DFT results

compound & symmetry & case & method & remark & result & lab value \\
\hline
NbW3S8 & Pmm2 & +1% biaxial strain in the (010) plane & PBE+D3(BJ) & doubtful & density of states within about 0.4 eV of the Fermi level 0.227 states/eV per atom & - \\
monoclinic Cu₃AuGe₄ & #10 & under uniaxial strain of +3% in the [100] direction & GGA-PBEsol & - & volume 16.3 Å³/atom & - \\
fluorite-type cobalt disilicide & - & -0.5% isotropic strain within the (001) plane & MACE-MPA-0 (machine-learned potential) & - & energy relative to the unstrained cell 0.354 meV/atom; mean in-plane stress, positive in tension -0.833 GPa & - \\
monoclinic MoW₄C₅ & #8 & under uniaxial strain of -2% in the [010] direction & r²SCAN & - & longest distance from W to its first shell of neighbours 2.208 Å; mean transverse strain 0.415 % & - \\
rhombohedral Sn₂NO & #166 & - & GGA-PBEsol & - & density 7.382 g/cm³; mean distance to the nearest neighbour 2.456 Å; lattice constant a 3.473 Å; lattice constant c 17.28 Å; mean distance from the Sn site to its 6 nearest neighbours 2.469 Å & - \\
tetragonal V₃MoW₂Si₃ & #107 & - & r²SCAN & - & density 9.318 g/cm³; mean distance to the nearest neighbour 2.609 Å; lattice constant a 3.170 Å; lattice constant c 24.86 Å; mean distance from the V site to its 10 nearest neighbours 2.694 Å & - \\
W3MoS8 & P-6m2 & - & LDA & - & calculated band gap 0.76 eV & Mo0.25W0.75S2 (alloy, P63/mmc): band gap = 2.27 eV (1 layer, 300 K, scanning tunnelling spectroscopy) \\
tetragonal cadmium oxide & #129 & - & LDA & without LO-TO splitting & highest zone-center phonon 455 cm-1 & CdO (rocksalt, Fm-3m): highest zone-centre phonon = 262 cm⁻¹ (infrared measurements) \\
BiAgPCl & - & two-dimensional crystal, +1% in-plane biaxial strain & HSEsol & - & calculated smallest direct gap 1.407 eV & - \\
hexagonal zirconium nitride & #194 & under uniaxial strain of -1% in the [1-100] direction & r²SCAN & without LO-TO splitting & highest zone-center phonon 623 cm-1 & - \\
trigonal TaHf₂Se₆ & #164 & - & rev-vdW-DF2 & - & density 7.862 g/cm³; mean distance to the nearest neighbour 2.649 Å; lattice constant a 3.649 Å; lattice constant c 18.53 Å; mean distance from the Ta site to its 6 nearest neighbours 2.637 Å & - \\
tetragonal AlScLa₂O₆ & #87 & - & MACE-MPA-0 (machine-learned potential) & without LO-TO splitting & highest zone-center phonon 697 cm-1 & - \\